Simulation summary

Task: estimate the SevenNet-l3i5 (machine-learned potential) result for ScNi4Zn in F-43m.
Answer: ΔE_f -0.44 eV atom⁻¹

Q: What does r²SCAN give for Ga3S4 in C2/m?
A: The ΔE_f is -0.60 eV atom⁻¹.

Q: What does MACE-MPA-0 (machine-learned potential) give for HgCoCd2Te4 in Pmm2?
A: The ΔE_f is -0.20 eV atom⁻¹.

Task: estimate the r²SCAN result for beta-strontium disilicide.
Answer: ΔE_f -0.42 eV atom⁻¹
When it is measured, the formation enthalpy is -120.9 kJ/mol (298 K, Knudsen effusion mass spectrometry and weight loss).

Task: estimate the r²SCAN result for NiTiSrAs2 in C2.
Answer: ΔE_f -0.92 eV atom⁻¹

Q: What does r²SCAN give for NiLuP2 in P4/nmm?
A: The ΔE_f is -1.03 eV atom⁻¹.

Task: estimate the HSE result for FeCs3O4 in I4/mmm (remark: doubtful: it includes the strain energy of another functional's geometry).
Answer: ΔE_f -1.17 eV atom⁻¹

Task: estimate the SCAN+rVV10 result for TaO2 (tantalum(IV) oxide) in P-3m1.
Answer: ΔE_f -2.47 eV atom⁻¹

Q: What does LDA+SOC give for Sb4TeSe3I4 in P3m1 (remark: doubtful: it includes the strain energy of another functional's geometry)?
A: The ΔE_f is -0.42 eV atom⁻¹.

Q: What does MACE-MPA-0 (machine-learned potential) give for FeZr2Si2 in C2/m?
A: The ΔE_f is -0.84 eV atom⁻¹.

Q: What does PET-MAD-S 1.6+D3(BJ) (machine-learned potential) give for PS3F in Pc?
A: The ΔE_f is -0.81 eV atom⁻¹.

Q: What does r2SCAN+D3(BJ)+SOC give for LaNa2SbTe3S in Pm?
A: The ΔE_f is -1.19 eV atom⁻¹.

Q: What does MACE-MPA-0 (machine-learned potential) give for CuLaSbS in R-3m?
A: The ΔE_f is -1.01 eV atom⁻¹.

Q: What does LDA give for 4H-NbSe2 in P-6m2 (remark: doubtful: it includes the strain energy of another functional's geometry)?
A: The ΔE_f is -0.91 eV atom⁻¹.

Q: What does RPA@PBEsol give for AlHf2N in R-3m (remark: doubtful: it includes the strain energy of another functional's geometry)?
A: The ΔE_f is -1.00 eV atom⁻¹.

Q: What does PET-OMat-S (machine-learned potential) give for WNi3 in Pm-3n?
A: The ΔE_f is -0.02 eV atom⁻¹.

Q: What does LDA give for CsTaCl6 (caesium hexachlorotantalate) in F-43m?
A: The ΔE_f is -2.02 eV atom⁻¹.
Experiment gives CsTaCl6 (phase not stated) a formation enthalpy of -1410 kJ/mol (single crystal, 298 K).

Task: estimate the HSE result for La3RhS2 in I4/mmm.
Answer: ΔE_f -1.82 eV atom⁻¹

Q: What does HSE06+D3(BJ) give for C16H4Cl4Bi4 in P-1 (remark: doubtful: it includes the strain energy of another functional's geometry)?
A: The ΔE_f is 0.41 eV atom⁻¹.

Q: What does r²SCAN give for Ba2FePbS6 in P4/mmm?
A: The ΔE_f is -1.00 eV atom⁻¹.

Q: What does GGA-PBEsol give for InTe2 in C2/m?
A: The ΔE_f is -0.17 eV atom⁻¹.

Q: What does r2SCAN+rVV10 give for ordered HfSSe0.5Te0.5 in Cm (Cm chemical order, 30% hetero-pairs)?
A: The ΔE_f is -1.35 eV atom⁻¹.

Q: What does SevenNet-0 (machine-learned potential) give for V3Cr5 in P4/mmm?
A: The ΔE_f is -0.12 eV atom⁻¹.

Task: estimate the r²SCAN result for Al2Au5Y in I4/mmm.
Answer: ΔE_f -0.51 eV atom⁻¹